Calculated properties

crystal, space group, system, expt., theory, calculated energy band gap [eV]
KHCO3, "P-1, triclinic", -, -, TM, 5.0
TiPtS2Se2, "P-3m1, trigonal", -, -, r2SCAN+D3(BJ), 0.0
anticotunnite Li2O, -, "uniaxial strain ∥ [001]: +1.5%, transverse dimensions constant", unstrained Li2O (Fm-3m): band gap = 8.0 eV (single crystal), HSE06, 7.4
Nb2RuIrO8, Imm2, +1.5% biaxial strain in the (001) plane, -, TPSS, 0.0
Ag3BrI2, Imm2, -, -, r²SCAN, 1.7
AuAg2Sn4, C2/m, "+3% biaxial strain in the (001) plane, other dimensions held", -, GAM, 0.0
C8H10O4, "P21, monoclinic", -, -, HSE06+D3, 6.7
β-Sn, "I41/amd, tetragonal", +6.75% shear deformation between [110] and [001], "unstrained Sn (I41/amd): band gap = 0 eV (a metal, no gap)", HSE06, 0.0
TaCoS5, "Cmcm, orthorhombic", -, -, HSE06, 0.0
HfTiMo2N2, "Pm, monoclinic", +6.75% shear deformation between [001] and [010], -, LAK, 0.0
La4ZnAg5, Amm2, -, -, PBEsol+D3(BJ), 0.0
CdHfF6, "R-3, rhombohedral", at p = 6 GPa, -, GW (G0W0 from PBE), 8.8
MgFe2Pd9, "I4/mmm, tetragonal", -, -, PBEsol+DMFT, 0.0
Ti2Br5Cl, Amm2, on the lattice of Zr2Br5Cl, -, PBEsol, 0.0
ScTlTe2O8, "P-3m1, trigonal", -, -, DD-RSH-CAM, 6.0
BaPbTi2O6, Amm2, -, -, HSE03, 3.3
C4H8I4Sn, "P-421c, tetragonal", ε_biax = +1.5% in the (110) plane, -, HSE06+D3, 4.2
Mg2SnSe4, Fd-3m, -, -, HSE06, 0.5
AlGa3P2As2, R3m, -, -, AK13, 2.0
W2Sn3S6Se4, P3m1, -, -, rev-vdW-DF2, 0.0
Fe2Co2Al, "R-3m, rhombohedral", -, -, HSE03, 0.0
In7N3Sb2As2, "P1, triclinic", at p = 0.5 GPa, -, HSE06, 0.0
TaSe2, "R-3m, rhombohedral", ε_biax = +1.6% in the (0001) plane, "unstrained TaSe2 (2H, P63/mmc): band gap = 0 eV (a metal, no gap)", rev-vdW-DF2, 0.0
LaYO3, "R-3, rhombohedral", ε_biax = -0.75% in the (11-20) plane, -, DD-PBE0, 6.2